First-principles data

Calculations on rhombohedral K2SrCr3H12 (space group No. 166) with r2SCAN meta-GGA yield a volume of 12.1 A^3/atom.
Calculations on orthorhombic TlMnTiS3 (space group No. 63) with r2SCAN meta-GGA yield a n(Tl 6s) per atom summed over filled states of 1.9, a centroid of the occupied Tl 6s PDOS (EF = 0) of -5.46 eV, a n(Tl 6p) per atom summed over filled states of 1.0, a n(Mn 3d) per atom summed over filled states of 5.4, a centroid of the occupied Mn 3d PDOS (EF = 0) of -3.20 eV and a n(Ti 3d) per atom summed over filled states of 2.7.
With r2SCAN+rVV10, we obtain for monoclinic C13H8AuN3S2 (space group No. 5) a calculated energy gap of 2.26 eV.
With r2SCAN+rVV10, we obtain for rhombohedral La7NBr12 (space group No. 148) a μ_0M_s of 0.036 T and a P(EF) of -73 %.
With r2SCAN meta-GGA, we obtain for Pd6Cu2Sn (space group C2/m) an electronic density of states at the Fermi level N(EF) of 0.40 per eV per atom.
Calculations on tetragonal BaFeSi4O10 (space group No. 129) with HSE06 hybrid DFT yield a calculated energy gap of 4.06 eV.
Calculations on Zr3TaMn8 (space group Cm) with r2SCAN meta-GGA yield a density of states at the Fermi energy including spin-orbit interaction of 0.73 per eV per atom and a cohesion energy calculated with SO coupling of 4.28 eV atom⁻¹.
With HSE06 hybrid DFT, we obtain for Na4In3GaO8 (space group R-3m) a calculated band gap including spin-orbit coupling of 3.75 eV.
With r2SCAN meta-GGA, we obtain for rhombohedral SrZnCr2O8 (space group No. 148) a n(Zn 3d) per atom summed over filled states of 9.9, a centre of gravity of the occupied Zn 3d states with respect to the top of the valence band of -3.95 eV, a n(Cr 3d) per atom summed over filled states of 3.9, a centre of gravity of the occupied Cr 3d states with respect to the top of the valence band of -3.71 eV, a n(O 2p) per atom summed over filled states of 4.8 and a centre of gravity of the occupied O 2p states with respect to the top of the valence band of -2.23 eV.
Calculations on monoclinic KCdCl2F (space group No. 11) with r2SCAN+rVV10 yield an energy above the convex hull of 43 meV atom⁻¹, a cohesive energy Ec of 3.24 eV atom⁻¹ and a crystallographic density Dx of 3.49 g cm⁻³.
Calculations on Mn6AlGe (space group Pm-3) with r2SCAN meta-GGA yield a formation enthalpy of -0.10 eV atom⁻¹.
With r2SCAN meta-GGA, we obtain for AmZn5 (space group P6/mmm) a free-carrier plasma frequency of 4.19 eV, a √⟨v_F²⟩ of 5.26 ×10⁵ m/s, a resistivity–mean free path product (ρλ) of 15.8 ×10⁻¹⁶ Ω m², a lowest plasma frequency ωp of 3.97 eV, a largest principal plasma frequency of 4.30 eV and a figure of merit ρλ along the optimal transport axis of 15.1 ×10⁻¹⁶ Ω m².
With r2SCAN+rVV10, we obtain for monoclinic SrAgPb2Cl8 (space group No. 10) an imaginary part of the interband dielectric function at 0.5 eV of 1.7, an imaginary part of the interband dielectric function at 0.75 eV of 1.1, an imaginary part of the interband dielectric function at 1 eV of 0.57, an imaginary part of the interband dielectric function at 1.25 eV of 0.22, an imaginary part of the interband dielectric function at 1.5 eV of 0.45 and an imaginary part of the interband dielectric function at 2 eV of 0.84.
Calculations on cubic Yb4As3 with r2SCAN meta-GGA yield a CIELAB lightness L* of 60, a CIELAB a* (+ red, − green) of 6, a CIE b* of -15 and a CIE 1976 a,b chroma of 17.
With r2SCAN meta-GGA, we obtain for tetragonal Hf5MoSi4 (space group No. 83) a calculated band gap including spin-orbit coupling of 0.00 eV.
Calculations on nantokite (cuprous chloride) with r2SCAN meta-GGA yield a bulk elastic modulus of 57 GPa. When CuCl (F-43m) is measured, the bulk modulus is 39.8 GPa (from measured elastic constants).
With r2SCAN shifted to the HSE06 gap + spin-orbit coupling, we obtain for ScSAt (space group Pmmn) a calculated absorption onset relative to the band gap of 0.33 eV, a direct absorption edge (α = 10 μm⁻¹) of 2.45 eV, a direct absorption coefficient at 589 nm of 1.5 per μm and a theoretical maximum power conversion efficiency of a 0.5 μm thick solar cell from direct absorption of 20.2 %.
Calculations on tetragonal Ti2VPtC (space group No. 123) with r2SCAN meta-GGA yield a n(C 2p) per atom summed over filled states of 3.4 and a centroid of the occupied C 2p PDOS (EF = 0) of -3.75 eV.
Calculations on Cu2Ga3Al (space group P-4m2) with r2SCAN meta-GGA yield a n(Cu 3d) per atom summed over filled states of 9.6, a centroid of the occupied Cu 3d PDOS (EF = 0) of -4.13 eV, a n(Ga 4s) per atom summed over filled states of 1.2, a centroid of the occupied Ga 4s PDOS (EF = 0) of -6.55 eV, a n(Ga 4p) per atom summed over filled states of 2.2 and a centroid of the occupied Ga 4p PDOS (EF = 0) of -3.73 eV.
Calculations on tetragonal Mg2Rh5ZnAs2 (space group No. 127) with r2SCAN meta-GGA yield an electronic density of states at the Fermi level N(EF) of 0.27 per eV per atom.
With HSE06 hybrid DFT, we obtain for rhombohedral NiFe3Sb2(PO4)6 (space group No. 146) a calculated smallest direct gap of 1.24 eV and a calculated band gap including spin-orbit coupling of 1.20 eV.
With r2SCAN shifted to the HSE06 gap, we obtain for monoclinic Cs2BaP2O7 (space group No. 14) a zero-frequency electronic refractive index of 1.62, a high-frequency dielectric constant of 2.62, an index of refraction at 589 nm of 1.63, a birefringence in the long-wavelength limit of 0.025, a birefringence Δn at 589 nm of 0.027 and an Abbe number (νd) of 68.
Calculations on monoclinic Ge3Cl5F (space group No. 8) with r2SCAN+rVV10 yield a VB1–VB2 splitting of 0.05 eV.
With r2SCAN meta-GGA, we obtain for rhombohedral Sc4MgRuGa2 (space group No. 166) a R(450 nm) of 49 %, a R(550 nm) of 54 %, a R(633 nm) of 54 % and a R(650 nm) of 53 %.